Computed values

When RbCrS₂O₆ (space group #186) is calculated with DFT-r2SCAN, the total magnetic moment per atom is 0.30 μ_B/atom.
We ran LDA (VWN) on MnPtAgPb (space group #215) and found that its total magnetic moment per atom is 1.07 μ_B/atom.
We ran DFT-PBE on Mn4Ir7P6 (space group I4/mmm) and found that its total magnetic moment per atom is 0.00 μ_B/atom.
We ran DFT-PBEsol on Fe₇NiB₄ (space group #38) (2.5 GPa) and found that its total magnetic moment per atom is 1.08 μ_B/atom.
We ran PBEsol+U on ilmenite-type SnMnO₃ and found that its total magnetic moment per atom is 0.00 μ_B/atom.
We ran DFT-PBE on Y₅Mn₄Rh₁₁B₄ (space group #123) and found that its total magnetic moment per atom is 0.46 μ_B/atom.
We ran DFT-PBE on Mg₇Mn (space group #225) (keeping the Mg₇Ti lattice) and found that its total magnetic moment per atom is 0.47 μ_B/atom.
We ran DFT-PBEsol on Na₄RuIrO₆ (space group #5) (under uniaxial strain of +1.5% in the [100] direction, other dimensions fixed) and found that its total magnetic moment per atom is 0.25 μ_B/atom.
When Sr₂FeVO₆ (space group #123) is calculated with PW91, the total magnetic moment per atom is 0.29 μ_B/atom.
When TaRuCoPt (space group P4mm) is calculated with MS2 (remark: doubtful), the total magnetic moment per atom is 0.27 μ_B/atom.
When Rb3CrSi2O7 (space group C2/c) is calculated with PBE+U, the total magnetic moment per atom is 0.23 μ_B/atom.
When a sheet of GeCrTe3 is calculated with TPSS, the total magnetic moment per atom is 0.60 μ_B/atom.
We ran DFT-PBE on MnFeNi₆ (space group #123) and found that its total magnetic moment per atom is 1.24 μ_B/atom.
When CdVN₂ (space group #166) is calculated with DFT-PBEsol, the total magnetic moment per atom is 0.23 μ_B/atom.
We ran DFT-PBE on magnetite (Fe3O4) (space group Fd-3m) (-1.2% uniaxial strain along [111]) (remark: not the ground state; doubtful: the cells may be in different spin or electronic states, so their differences needn't come from the stated change) and found that its total magnetic moment per atom is 1.68 μ_B/atom. Experiment gives unstrained Fe3O4 (spinel, Fd-3m) a saturation moment per atom of 0.6 μB.
We ran revTPSS on Cs2TiPCl (space group P-6m2) and found that its total magnetic moment per atom is 0.38 μ_B/atom.
When BaFe2ZrO6 (space group P4/mmm) is calculated with DFT-r2SCAN (remark: doubtful), the total magnetic moment per atom is 0.79 μ_B/atom.
We ran DFT-r2SCAN on AuMnP (space group #189) and found that its total magnetic moment per atom is 1.43 μ_B/atom.
We ran DFT-PBE on MnAgP (space group #189) (remark: not the ground state) and found that its total magnetic moment per atom is 1.41 μ_B/atom.
We ran DFT (LDA) on Co2Pd (space group P-3m1) (+0.75% uniaxial strain along [0001]) and found that its total magnetic moment per atom is 1.24 μ_B/atom.
We ran rev-vdW-DF2 on VSi3C4 (space group P3m1) (on the lattice of NbSi3C4) and found that its total magnetic moment per atom is 0.08 μ_B/atom.
We ran WC on a 2D slab of vanadium ditelluride (remark: doubtful) and found that its total magnetic moment per atom is 0.16 μ_B/atom.
We ran DFT-PBEsol on Fe₅B₂Si (space group #140) (keeping the Mo₅B₂Si lattice) and found that its total magnetic moment per atom is 1.35 μ_B/atom. Experimentally, unstrained Fe5B2Si (tetragonal Cr5B3 type, I4/mcm) has a saturation moment per atom of 1.133 μB (ceramic, 5 K, SQUID magnetometry).
When bcc iron (space group #229) is calculated with DFT-PBEsol, the total magnetic moment per atom is 2.12 μ_B/atom. Measurements on Fe (Im-3m) find a saturation moment per atom of 2.22 μB (ground state).